formula	space group	method	volume per atom [Å^3/atom]	measured
KF (potassium fluoride)	Fm-3m, no. 225	PBEsol	18	volume = 19.11 Å³/atom (diffraction)
Cu3Au-type PtNi$_{3}$	-	MEAM (force field)	12	-
Co3PdGe4	C2/m	PBE	14	-
orthorhombic tridymite (silica)	C222$_{1}$, no. 20	non-SCC DFTB (tight binding)	14	volume = 15.08 Å³/atom (diffraction)